Simulation summary

We ran HSE06 on AgHfIrSc (F-43m) and found that its frequency of the lowest Γ-point optical mode (negative values denote imaginary frequencies) is 66.82 cm-1. We ran LDA on SSb4SeTe4 (Pm) and found that its mean atomic volume is 29 Å3/atom. We ran HSE06 on Au3Zr2 (P4/nmm) and found that its mean atomic volume is 19 Å3/atom. When Cd3LiO4Tl (Cm) is calculated with PBEsol, the mean atomic volume is 15 Å3/atom. When CuS (P63mc) is calculated with PET-OMat-S (machine-learned potential), the mean atomic volume is 18 Å3/atom. In the lab, CuS (P63/mmc) shows a volume of 16.82 Å³/atom (55 K, diffraction). We ran r2SCAN+D3(BJ) on InNaP2S3Se3 (P1) (remark: without LO-TO splitting) and found that its maximum zone-center phonon frequency (no LO-TO splitting) is 561 cm-1. We ran PBEsol on GeSiW (C2/m) and found that its formation energy from the elements is -0.2 eV atom⁻¹. When Cs2PSbSn2 (P3m1) is calculated with SOGGA11, the second-order elastic constant C13 is 7.31 GPa, the second-order elastic constant C33 is 31.33 GPa, the second-order elastic constant C44 is 9.29 GPa, the Poisson's ratio (Hill) is 0.225, the longitudinal wave velocity of the polycrystalline aggregate is 2.574 km s⁻¹ and the polycrystalline shear wave velocity is 1.533 km s⁻¹. When LiCa2NTe (P4/mmm) is calculated with PET-MAD-S 1.6+D3(BJ) (machine-learned potential), the bulk modulus B0 is 58 GPa. When InPtZr6 (Pm-3) is calculated with PET-MAD-S 1.6 (machine-learned potential), the frequency of the lowest Γ-point optical mode (negative values denote imaginary frequencies) is 74.00 cm-1. When Ag2AlCu2InTi2 (P-4m2) is calculated with r2SCAN, the D(E) averaged from about 0.2 eV below to about 0.2 eV above EF is 0.485 states/eV per atom. When AsKSn (P3m1) is calculated with PBEsol, the second-order elastic constant C13 is 15.03 GPa, the second-order elastic constant C33 is 39.00 GPa, the second-order elastic constant C44 is 13.12 GPa, the Poisson's ratio (Hill) is 0.262, the longitudinal wave velocity of the polycrystalline aggregate is 3.419 km s⁻¹ and the polycrystalline shear wave velocity is 1.941 km s⁻¹. We ran r2SCAN on NTi2 (Cmcm) and found that its formation energy from the elements is -1.4 eV atom⁻¹. In the lab, NTi2 (P42/mnm) shows a formation enthalpy of -397.4 kJ/mol (handbook value quoted as experimental). We ran HSE06 on Ba2Cu3S5 (Cmmm) ((001) plane strained biaxially by +3%) and found that its mean atomic volume is 25 Å3/atom. When AuTiZn2 (P4/mmm) is calculated with HSE06, the bulk modulus B0 is 119 GPa. When Al4Ga2P3Sb3 (P3m1) (lattice fixed to that of Ga2Al4P3As3) is calculated with HISS, the calculated band gap is 0.7 eV. When BBrCd2ClKO3 (R3) (lattice fixed to that of RbCd2BO3BrCl) is calculated with PBEsol, the calculated min. direct gap is 3.212 eV. When CuK4O2RbS (P4/mmm) is calculated with MGGAC (remark: doubtful), the harmonic average of the effective mass of holes over crystal directions is 3.855 m₀. We ran LDA on 9R-BaO3Ru and found that its D(E) averaged from about 0.4 eV below to about 0.4 eV above EF is 0.606 states/eV per atom. We ran SevenNet-l3i5 (machine-learned potential) on Cd4SSe2Te (R3m) and found that its second-order elastic constant C44 is 23.65 GPa, its Poisson's ratio (Hill) is 0.339, its longitudinal wave velocity of the polycrystalline aggregate is 3.653 km s⁻¹, its polycrystalline shear wave velocity is 1.804 km s⁻¹ and its ΘD (elastic) is 208.6 K. When CdLiNaSnTe4 (I-4) is calculated with HSE06, the formation energy from the elements is -0.7 eV atom⁻¹. We ran PET-OMAD-S (machine-learned potential) on Zr3Co (Cmcm) (+1.5% shear strain between [010] and [001]) (remark: without LO-TO splitting) and found that its maximum zone-center phonon frequency (no LO-TO splitting) is 212 cm-1. We ran PBEsol on Al3CuMg3Si2 (P-62m) and found that its mean atomic volume is 17 Å3/atom. We ran rVV10 on Br6ThZn (C2/m) and found that its conduction-band effective mass is 0.49 m₀.